Simulation summary

KFeSiO4 [I-4, tetragonal] was studied in r2SCAN+U, where its mean atomic volume equals 16.4 Å^3/atom. ZnSc2S4 [Fd-3m, cubic] was studied in HSE, where its calculated smallest valence-to-conduction band separation at the same k-point equals 1.54 eV. As measured, it has a band gap of 2.07 eV (powder, diffuse reflectance). Within r2SCANh, Li3CuO2 [P4_2/mcm, tetragonal] is found to have a calculated smallest valence-to-conduction band separation at the same k-point of 3.12 eV, a crystal density of 3.52 g cm⁻³ and an E_hull (compound itself excluded from the hull) of 33 meV/atom. Within PBEsol+DMFT at 600 K, Cu2O(SeO3) [C2/m] (double counting: following, kelvin: 600) is found to have a DMFT magnetic-ion character of the band-edge states (lesser of the two edge values, 0 if there is no gap or a broad band defines it) of 53 %. Cs2Ba4I9 [P-1, triclinic] was studied in r2SCAN+rVV10 (remark: the magnetic order is undecided), where its site magnetic moment (max.) equals 0.09 μB and its magnetization equals 0.02 T. Cs4Pb5 [I4, tetragonal] was studied in HSE, where its calculated band-gap energy equals 1.08 eV. Within r²SCAN, LiAgO2 [P42/mmc] is found to have a net magnetic moment μ of 0.00 Bohr magnetons per atom. RbC8I [Pm, monoclinic] was studied in rev-vdW-DF2, where its formation energy per atom equals -0.25 eV per atom.